First-principles data

As measured, GaAl3O6 (alloy, R-3c) has a band gap of 7.88 eV (film, XPS energy-loss onset). Calculations on a neutral missing gallium atom in GaAl3O6 (R3, rhombohedral) (cell size N_atoms = 40) with DFT-PBEsol yield a calculated widest gap in the density of states around EF of 4.151 eV and a calculated energy gap between occupied and unoccupied states of 0.000 eV.